First-principles data

DFT (PBE) run on Fe2P-type Pt2Ge finished: formation energy = -0.34 eV/atom
MS2 run on monoclinic gallium chloride (space group C2/m, monoclinic) finished: volume = 32.5 Å³/atom; vs measured: volume = 29.31 Å³/atom (diffraction)
r2SCAN+D3 run on wurtzite gallium mononitride (space group P6_3mc, hexagonal) (remark: the highest polar mode's) finished: TO phonon at Γ = 561 cm⁻¹; vs measured: zone-centre TO phonon = 559 cm⁻¹ (wurtzite, E1)
LC-ωPBE run on chalcopyrite AISe (space group I-42d, tetragonal), geometry optimized at the r²SCAN+rVV10 level finished: calculated band gap = 5.36 eV; vs measured: band gap = 1.2 eV (chalcopyrite, 298 K)
r2SCAN+D3 run on TlAgSe2 (space group P-31m) finished: net magnetic moment = 0.00 μB/atom
DFT (PBE) run on orthorhombic strontium diazide (space group Fddd, orthorhombic) finished: electronic permittivity = 2.88
PBE+D3 run on 8H hexagonal perovskite LiBa4Ta3O12 finished: calculated least direct gap = 3.23 eV
vdW-DF3-opt2 run on hcp elemental gadolinium (space group P6_3/mmc, hexagonal) finished: bulk modulus = 37 GPa; vs measured: bulk modulus = 37.9 GPa (α, close-packed hexagonal, 300 K)
r2SCAN+rVV10 run on rutile nickel difluoride (space group P4_2/mnm, tetragonal) finished: isotropic shear modulus = 33.3 GPa, isotropic Young's modulus = 92.1 GPa, isotropic Poisson's ratio = 0.381, elastic constant C11 = 139 GPa, elastic constant C12 = 131 GPa, elastic constant C13 = 102 GPa; vs measured: shear modulus = 45.9 GPa, Poisson's ratio = 0.331 (rutile, 300 K, Hill average from single-crystal elastic constants, ultrasonic pulse), C11 = 145 GPa (300 K, ultrasonic pulse superposition), C12 = 110.4 GPa (300 K, ultrasonic pulse superposition), C13 = 90.9 GPa (300 K, ultrasonic pulse superposition)
r2SCAN+rVV10 run on trirutile cobalt(II) tantalate finished: calculated least direct gap = 1.69 eV; vs measured: optical gap = 3.22 eV (taking the gap as direct, at an unstated temperature, by diffuse reflectance, on a powder)
hybrid DFT (HSE06) run on Na2Be4(B2O5)(BO3)2 (space group P1), on the r2SCAN structure finished: calculated band gap = 6.86 eV
PBE0 run on orthorhombic B2 Cs1 Nb1 O6 (space group Pmn2_1, orthorhombic) finished: volume = 14.9 Å³/atom; vs measured: volume = 14.58 Å³/atom (diffraction)
PBEsol, harmonic, on the crystal relaxed again in that run on zircon-type erbium(III) phosphate finished: highest phonon at Γ with LO-TO splitting = 1167 cm⁻¹
optB86b-vdW run on monoclinic Cu1 Hg1 O6 Se2 (space group P2_1/c, monoclinic) finished: lattice constant a = 7.634 Å, lattice constant b = 10.448 Å, lattice constant c = 7.395 Å, cell angle β = 94.20 degrees
HSE06+D3 run on hexagonal C1 Re2 (space group P6_3/mmc, hexagonal) finished: isotropic shear modulus = 327 GPa, isotropic Young's modulus = 798 GPa, isotropic Poisson's ratio = 0.221, elastic constant C11 = 869 GPa, elastic constant C12 = 261 GPa, elastic constant C13 = 229 GPa
r2SCAN+D3 run on monticellite (calcium magnesium orthosilicate) finished: calculated band gap = 5.53 eV
r2SCAN+D4 run on L12 FePd3 (space group Pm-3m) finished: formation energy = -0.15 eV/atom; vs measured: formation enthalpy = -63.99 kJ/mol, or -0.1658 eV/atom (high-temperature direct synthesis calorimetry)
mBJ run on pyrite-type ruthenium(IV) sulfide, using the r²SCAN-relaxed structure finished: calculated least direct gap = 1.47 eV; vs measured: smallest direct gap = 1.85 eV
DFT (PBEsol) run on tetragonal Ag2 Cs2 S4 Ti1 (space group P4_2/mcm, tetragonal) finished: formation energy = -1.04 eV/atom
vdW-DF2 run on orthorhombic bismuth selenide iodide (space group Pnma, orthorhombic) finished: formation energy = -0.41 eV/atom; vs measured: formation enthalpy = -27.2 kcal/mol (vapour pressure measurement)
PET-MAD, Reuss's bound at 300 K, on a structure that the potential relaxed and DFT didn't run on C14 TiCr2 finished: bulk modulus = 161 GPa; vs measured: bulk modulus = 159 GPa (C14)
revTPSS run on V2CAs MAX phase finished: formation energy = -0.64 eV/atom
r2SCAN-L run on sulvanite (Cu3VS4) finished: lattice constant a = 5.395 Å; vs measured: a = 5.398 Å (cubic)
DFT (PBEsol) run on aragonite CaCO3 (space group Pnma) finished: calculated least direct gap = 4.14 eV
optB88-vdW run on tetragonal dilithium tetraborate (space group I4_1cd, tetragonal) finished: lattice constant a = 9.475 Å, lattice constant c = 10.366 Å; vs measured: a = 9.477 Å
PBE+D3 run on orthorhombic Cs2 Mg1 Se8 Sn3 (space group P2_12_12_1, orthorhombic) finished: lattice constant a = 7.908 Å, lattice constant b = 12.618 Å, lattice constant c = 18.462 Å; vs measured: a = 7.905, b = 12.766, c = 18.474 Å (293 K, diffraction, on the paper's own axes)
B3LYP run on NaVSi2O6 (space group C2/c) finished: calculated band gap = 3.43 eV
r2SCANh run on tetragonal thallium monoselenide (space group I4/mcm, tetragonal) finished: formation energy = -0.40 eV/atom; vs measured: formation enthalpy = -61 kJ/mol (α, 298.15 K, electrochemical cell)
DFT (PBE) run on monoclinic lead(II) chromate finished: bulk modulus = 29 GPa; vs measured: bulk modulus = 57 GPa (powder, 295 K, X-ray diffraction in a diamond cell)
RPA run on cubic Gd1 In3 (space group Pm-3m, cubic), using the r²SCAN-relaxed structure (remark: from fcc In) finished: formation energy = -0.48 eV/atom
BEEF-vdW run on beta-tripotassium hexafluoroaluminate finished: formation energy = -3.31 eV/atom; vs measured: K3AlF6 (tetragonal, I41/a): formation enthalpy = -3326.3 kJ/mol (298 K)
vdW-DF2 run on mullite-type Bi2Ga4O9 finished: elastic constant C33 = 179 GPa, elastic constant C44 = 54.6 GPa, elastic constant C66 = 62.6 GPa